Simulation summary

In the lab, ZrW2O8 (P213) shows a C44 of 26.2 GPa (alpha, cubic, single crystal, 300 K, pulse-echo ultrasound). When ZrW₂O₈ (P2₁3, no. 198) is calculated with rVV10, the elastic tensor component C33 is 141 GPa, the elastic tensor component C44 is 23.8 GPa and the elastic tensor component C66 is 23.8 GPa. We ran AM05 on B2 RuAl (Pm-3m, no. 221) and found that its elastic tensor component C33 is 343 GPa, its elastic tensor component C44 is 139 GPa and its elastic tensor component C66 is 139 GPa. Measurements on Ca5(PO4)3F (P63/m) find a C33 of 178 GPa (apatite), a C44 of 44.3 GPa (apatite) and a C66 of 49.5 GPa (fluorapatite, single crystal, 298 K, natural crystal, ultrasonic pulse superposition). When Ca₅(PO₄)₃F (P6₃/m, no. 176) is calculated with PBE0, the elastic tensor component C33 is 182 GPa, the elastic tensor component C44 is 34.6 GPa and the elastic tensor component C66 is 49.5 GPa. Measurements on EuSe (Fm-3m) find a C44 of 22.8 GPa (cubic, 77 K). We ran PBE on rock-salt EuSe (Fm-3m) and found that its elastic tensor component C33 is 113 GPa, its elastic tensor component C44 is 22.5 GPa and its elastic tensor component C66 is 22.5 GPa. We ran r2SCAN+rVV10 on Nb₂AlC MAX phase (P6₃/mmc, no. 194) and found that its elastic tensor component C33 is 316 GPa, its elastic tensor component C44 is 149 GPa and its elastic tensor component C66 is 112 GPa. In experiments on TiN (Fm-3m), the C44 is 163 GPa (cubic). We ran revTPSS on TiN and found that its elastic tensor component C33 is 635 GPa, its elastic tensor component C44 is 165 GPa and its elastic tensor component C66 is 165 GPa. When BiMn2O5 (Pbam) is calculated with RPBE, the elastic tensor component C33 is 228 GPa, the elastic tensor component C44 is 65.7 GPa and the elastic tensor component C66 is 59.1 GPa. When zincochromite (ZnCr₂O₄) is calculated with PBE+U, the elastic tensor component C33 is 252 GPa, the elastic tensor component C44 is 85.2 GPa and the elastic tensor component C66 is 85.2 GPa. As measured, EuTiO3 (Pm-3m) has a C44 of 116.3 GPa (cubic perovskite, single crystal, 288 K, resonant ultrasound spectroscopy). We ran rev-vdW-DF2 on perovskite EuTiO₃ (Pm-3m, no. 221) and found that its elastic tensor component C33 is 351 GPa, its elastic tensor component C44 is 95.6 GPa and its elastic tensor component C66 is 95.6 GPa. Experimentally, W (Im-3m) has a C44 of 153 GPa (single crystal). When W (Im-3m) is calculated with revTPSS, the elastic tensor component C33 is 567 GPa, the elastic tensor component C44 is 161 GPa and the elastic tensor component C66 is 161 GPa. When V₂AlC MAX phase (P6₃/mmc, no. 194) is calculated with BLYP, the elastic tensor component C33 is 287 GPa, the elastic tensor component C44 is 129 GPa and the elastic tensor component C66 is 119 GPa. In the lab, LiI (Fm-3m) shows a C44 of 13.5 GPa (rock salt, single crystal). When LiI (Fm-3m, no. 225) is calculated with PBE, the elastic tensor component C33 is 33.2 GPa, the elastic tensor component C44 is 14.3 GPa and the elastic tensor component C66 is 14.3 GPa.